{"compound": "monoclinic GaAl₃As₃Sb", "space_group": "Cm, no. 8", "method": "mTASK", "mh* (harmonic average over directions) [m₀]": 0.243}
{"compound": "hexagonal LiO", "space_group": "P6̄2m, no. 189", "system": "at 6 GPa", "method": "EV93", "theoretical bandgap energy [eV]": 2.30, "observed": "LiO (P63/mmc) at ambient pressure: optical gap = 3.0 eV (powder, 295 K, UV/Vis diffuse reflectance)"}